Simulation summary

Q: What does HSE06 hybrid DFT give for a (010)-oriented VTaO₅ surface (space group P2₁/m) (thickness t = 5.6 Å)?
A: The computed VBM–CBM gap is 3.50 eV.

Task: estimate the GGA-PBEsol result for a (100)-oriented ε-SnCu₃ surface (space group Pmmn) (thickness t = 8.5 Å).
Answer: WF 4.69 eV

Task: estimate the GGA-PBEsol result for a (110)-oriented zinc orthogermanate surface (space group I-42d) (thickness t = 12.6 Å).
Answer: IP 7.52 eV

Task: estimate the LAK result for the (11-20) surface of CaGaGeH (space group P3m1) (4.2 Å film).
Answer: computed VBM–CBM gap 0.76 eV

Q: What does PBE0@PBE give for the (010) surface of GaAlAs2 (space group Pmc21) (6.9 Å film)?
A: The conduction band minimum below the vacuum level is 3.17 eV.

Q: What does GGA-PBEsol give for a (110)-oriented VLaN₂F₂ surface (space group Imma) (thickness t = 5.3 Å)?
A: The mean nearest-neighbour distance is 1.869 Å, the slab thickness d between the centres of the outermost atoms is 4.830 Å and the min. internuclear distance is 1.630 Å.

Task: estimate the DFT-LDA result for ordered In₀.₁₂₅Ga₀.₁₂₅Sc₀.₇₅N (space group Fmm2).
Answer: electron band mass 0.70 m_e

Q: What does DFT-LDA give for a neutral Bi-on-In antisite (Bi_In) (site 1 of 2) in InAlAsBi (space group Pm) (32-atom supercell, elemental reference states) (remark: doubtful: it includes the strain energy of another functional's geometry)?
A: The E_f is 0.87 eV.

Q: What does DFT-LDA give for Hf₂AlRbSO₅ (space group Pmmm)?
A: The cell volume per atom is 15.6 Å³/atom.

Q: What does WC give for ordered In₀.₇₅Ga₀.₂₅P₀.₂₅Sb₀.₇₅ (space group Amm2)?
A: The cell volume per atom is 31.1 Å³/atom.

Task: estimate the DFT-LDA result for B substituting for P in a sheet of Ti2Te2P (25% B).
Answer: WF 5.26 eV

Task: estimate the PET-OMAD-S+D3(BJ) (machine-learned potential) result for the (11-20) surface of Ga5P4As (space group R3m) (5.8 Å film).
Answer: specific surface energy 1.14 J/m^2

Task: estimate the PBE+D3(BJ) result for a sheet of Sn3S5Se (space group Cm) (1 layer) (remark: doubtful).
Answer: conduction band minimum below the vacuum level 5.12 eV

Task: estimate the HSE06@PBE result for a (001)-oriented pyrite-type platinum diphosphide surface (thickness t = 11.4 Å) (remark: doubtful: the step to a band edge, which was taken from another method's bands, may not hold here).
Answer: computed VBM–CBM gap 0.41 eV

In the lab, Ni (Fm-3m) shows a mean surface energy of 2.28 J/m².
Task: estimate the DFT-LDA result for the (111) surface of Ni (space group Fm-3m) (17.8 Å film).
Answer: specific surface energy 2.49 J/m^2

Q: What does HSE06@PBE give for a (010)-oriented ordered Ge₀.₅Si₀.₅O₂ surface (space group Cmmm) (thickness t = 6.1 Å)?
A: The conduction band minimum below the vacuum level is 4.79 eV.

Q: What does DFT-LDA give for a neutral missing S atom (v_S) (site 2 of 3) in ordered W₀.₅Mo₀.₅S₁.₅Se₀.₅ (space group P3m1) (cell size N_atoms = 24)?
A: The computed occupied-unoccupied gap is 0.121 eV.

Task: estimate the SevenNet-l3i5 (machine-learned potential) result for WSiC₂ (space group R3m).
Answer: bulk elastic modulus 260 GPa

Q: What does r2SCAN meta-GGA give for B₃P₂N (space group Cmc2₁) (remark: doubtful: it includes the strain energy of another functional's geometry)?
A: The energy of mixing ΔE_mix (reference states: BN and BP, both in space group P63mc) is 304.9 meV per atom.

Q: What does r2SCAN meta-GGA give for a neutral Al vacancy (site 2 of 3) in InAl5N6 (space group R3) (24-atom cell)?
A: The total spin magnetic moment of the cell is 3.002 μ_B.

Q: What does GGA-PBE give for NiRuMo₆ (space group Pm-3)?
A: The DOS within ~0.4 eV of EF is 1.097 states/eV per atom.

Task: estimate the PET-OMat-S (machine-learned potential) result for Si replacing As (Si_As) in Ga₃AsSb₂ (space group I-4m2) (1 in every 5 substituted).
Answer: substitutional energy 0.84 eV

Task: estimate the DFT-LDA result for MnFeSb (space group P-62m).
Answer: DOS within ~0.4 eV of EF 0.818 states/eV per atom, degree of spin polarisation around EF -33.26 % and largest atomic spin magnetic moment 3.099 μ_B

Q: What does rev-vdW-DF2 give for ordered WGe₀.₅Si₁.₅ (space group Amm2)?
A: The DOS within ~0.4 eV of EF is 0.167 states/eV per atom.

Experimentally, Ta2O5 (phase not stated) has an electron affinity of 3.3 eV.
Q: What does HSE06@PBE give for the (010) surface of Ta2O5 (space group Cmmm) (13.0 Å film)?
A: The conduction band minimum below the vacuum level is 3.98 eV.

In experiments on bulk NaNO2 (Imm2), the optical gap is 3.14 eV (293.15 K, optical absorption edge).
Task: estimate the HSE06@PBE result for the (010) surface of NaNO2 (space group Imm2) (11.0 Å film).
Answer: computed lowest direct bandgap 4.004 eV

Q: What does PBE+D3(BJ) give for NbSe2 (space group P63/mmc)?
A: The DOS within ~0.2 eV of EF is 0.858 states/eV per atom.

Q: What does DFT-LDA give for a two-dimensional crystal of ordered In₀.₅Ga₀.₅S (space group R3m) (1 layer thick) (remark: doubtful)?
A: The conduction band minimum below the vacuum level is 4.02 eV.

Experiment gives TiC (Fm-3m) a mean surface energy of 1.19 J/m² (polycrystal).
Task: estimate the r2SCAN meta-GGA result for a (001)-oriented rock-salt titanium(IV) carbide surface (space group Fm-3m) (thickness t = 6.4 Å).
Answer: specific surface energy 1.83 J/m^2

Task: estimate the DFT-LDA result for Nb₃GaAl₂N₈ (space group Pm).
Answer: ρ 4.431 g/cc, mean nearest-neighbour distance 1.864 Å, a 8.242 Å, lattice parameter b 3.255 Å, lattice parameter c 8.262 Å and lattice angle β of the conventional cell 119.6 °

In experiments on bulk MgTe (F-43m), the band gap is 3.67 eV (2 K).
Q: What does PBE0@PBE give for the (110) surface of MgTe (space group Fm-3m) (16.7 Å film)?
A: The computed VBM–CBM gap is 1.83 eV.

In the lab, LiNbO3 (R3c) shows an electron affinity of 1.5 eV.
Task: estimate the GGA-PBE result for a (11-20)-oriented trigonal lithium metaniobate surface (thickness t = 7.8 Å).
Answer: conduction band minimum below the vacuum level 4.12 eV